Simulation summary

tetragonal W2Ta2Si7Ge [I4mm] | MS-PBEl | volume: 14.1 Å^3/atom
monoclinic Cd2Sn2As2BiSb [C2] | LDA | volume: 31.1 Å^3/atom
trigonal CuAlS2 [P3m1] | SevenNet-0 (machine-learned potential) | volume: 18.9 Å^3/atom; vs lab value: CuAlS2 (I-42d): volume = 18.38 Å³/atom (diffraction)
orthorhombic Ca2MgPAs [Cmc21] | HSE06 | theoretical smallest direct gap: 2.265 eV
tetragonal BaRh2Ge2 [I4/mmm] | r²SCAN | theoretical Eg: 0.00 eV
monoclinic CaZnAl [C2/m] | N12 | mean density of states in a window of roughly ±0.2 eV centred on EF: 0.482 states/eV per atom
tetragonal GaAlN2 [P4/mmm], under 6 GPa | PET-OMat-S (machine-learned potential) | lowest q = 0 optical phonon frequency ν_opt (minus sign if imaginary): 226.8 cm-1
monoclinic TiTe3 [P21/m] | r2SCAN+D3(BJ) | mean density of states in a window of roughly ±0.4 eV centred on EF: 0.334 states/eV per atom | Γ-point frequency of the computational cell's topmost phonon branch: 259.3 cm-1